| Compound | Symmetry | Case | Functional | Remark | Result | measured |
|---|---|---|---|---|---|---|
| triclinic Ni2SiO5 | P-1, triclinic | - | HSE06 | - | theoretical band gap 2.3 eV | - |
| ZnBe2Si3N6 | Cm | - | a fit to the RPA's screening (on r2SCAN's bands) | - | reciprocal screening length 1.48 Å⁻¹ | - |
| monoclinic SnCu3O5 | Cm, monoclinic | - | r2SCAN+rVV10 | - | mean atomic volume 11 A^3/atom | - |
| orthorhombic BeFeSi | Fdd2, orthorhombic | - | r2SCAN | - | heat of formation -0.3 eV atom⁻¹ | - |
| triclinic KCN | P1, triclinic | - | r2SCAN | - | heat of formation -0.4 eV atom⁻¹ | KCN (Fm-3m): formation enthalpy = -113 kJ/mol (298 K) |
| triclinic Cu2SeO6 | P-1, triclinic | - | r2SCAN+rVV10 | - | mean atomic volume 12 A^3/atom | - |
| monoclinic Re2PCl13 | P21/m, monoclinic | - | r2SCAN+rVV10 | - | maximum local magnetic moment 1.34 μ_B; volume magnetization μ0M 0.00 T; min(E_non-FM) − EFM -64 meV per magnetic atom | - |
| monoclinic O4Al4F16 | Pm, monoclinic | - | r2SCAN+rVV10 | the magnetic order is undecided | maximum local magnetic moment 0.32 μ_B; volume magnetization μ0M 0.08 T; min(E_non-FM) − EFM 0.0 meV per magnetic atom | - |
| tetragonal V2IrO6 | P42/mnm, tetragonal | - | r2SCAN+U | - | total magnetic moment per atom 0.1 μ_B/atom | - |
| (110)-oriented orthorhombic CdTl2Se2 surface | Ibam, orthorhombic | - | r2SCAN+rVV10 | - | surface energy σ 0.3 J/m2 | - |
| monoclinic B2O2S | Cm, monoclinic | - | diffusion Monte Carlo on cohesion (with LDA's fixed nodes, against r2SCAN+rVV10) | - | DMC correction to the cohesive energy -0.14 eV atom⁻¹ | - |
| orthorhombic Rb2GeF6 | Fdd2, orthorhombic | - | r2SCAN | - | mass per unit volume 3.43 g cm⁻³; formation energy with respect to competing phases 192 meV atom⁻¹; cohesive energy (E_coh) 3.99 eV atom⁻¹ | - |
| orthorhombic FeOCl | Pca21, orthorhombic | - | r2SCAN+U+rVV10 | - | heat of formation -1.3 eV atom⁻¹ | FeOCl (Pmmn): formation enthalpy = -414.2 kJ/mol (powder, 298 K, calorimetry) |
| tetragonal ZrFeO4 | P4/mmm, tetragonal | - | r2SCAN+U | - | total magnetic moment per atom 0.0 μ_B/atom | - |
| cubic Cu8Si | Fm-3m, cubic | compare: mixture | LDA | - | DFT-LDA atomic volume 11.11 A^3/atom; LDA formation energy -0.038 eV atom⁻¹ | - |
| orthorhombic VMg3O4 | Cmm2, orthorhombic | - | HSE06 | - | theoretical band gap 3.0 eV | - |